Computed values

In the lab, N2 (Pa-3) shows an optical gap of 8.5 eV (film, 6 K, VUV absorption). We ran HSE06+D3 on N (nitrogen) [C222₁] (at 2 gigapascals) and found that its calculated band gap is 9.04 eV.
We ran PBEsol+DMFT on GaV [Cmcm] and found that its largest lasting moment of a d shell in the paramagnet is 0.277 μB, its largest instantaneous moment of a d shell is 1.950 μB and its mass enhancement of the quasiparticles is 1.368.
We ran PET-OMat-S+D3(BJ) (machine-learned potential) on AuAlS2 [R-3m] and found that its elastic constant C44 is 3.53 GPa, its Poisson's ratio (Hill average) is 0.391, its longitudinal speed of sound in a polycrystal is 4.292 km/s, its transverse speed of sound in a polycrystal is 1.817 km/s and its elastic Debye temperature is 229.1 K.
We ran WC on NiAgIn [F-43m] and found that its density of states within about 0.2 eV of the Fermi level is 0.527 states/eV per atom and its mean Fermi velocity is 7.382 10⁵ m/s.